DFT results

According to RPBE, the (11-20) surface of GaAlNP (P3m1) (8.6 Å film) has an E_vac − E_VBM of 4.9 eV.
According to PBE+D3, Sb2Se3 (Pnma) has an atomic volume of 28 Å³ per atom. In experiments on Sb2Se3 (Pnma), the volume is 26.92 Å³/atom (diffraction).
According to PBEsol, a neutral titanium vacancy in HfZr2TiN4 (R3m) (simulation box of 32 atoms) has an electronic density of states near the Fermi level (within about 0.4 eV) of 0.292 states/eV per atom.
At the PBEsol level, neutral interstitial hydrogen in wurtzite magnesium monoxide (P6_3mc) (O-rich environment, 48 atoms per supercell) shows a formation energy E_f of 2.5 eV.
According to LDA, CdSnI3Br (Cm) (remark: doubtful: it includes the strain energy of another functional's geometry) has an E_f of -0.9 eV per atom.
At the PBEsol level, the (001) surface of eta-AuSn4 (Ccce) (6.6 Å film) shows a work function Φ of 4.1 eV.
According to LDA, a neutral tungsten antisite on the molybdenum site in WMoSeTe3 (P3m1) (24-atom simulation cell, with respect to the elemental phases) (remark: doubtful: it includes the strain energy of another functional's geometry) has a formation energy E_f of 0.5 eV.
At the PBEsol level, KRbCu2Cl3Br3 (Cm) shows a crystallographic density D_x of 3.869 g cm⁻³, a mean nearest-neighbor separation of 2.539 angstrom, a unit-cell parameter a of 12.06 angstrom, a b of 6.834 angstrom, a lattice parameter c of 6.232 angstrom and a lattice parameter β (conventional cell) of 92.86 deg.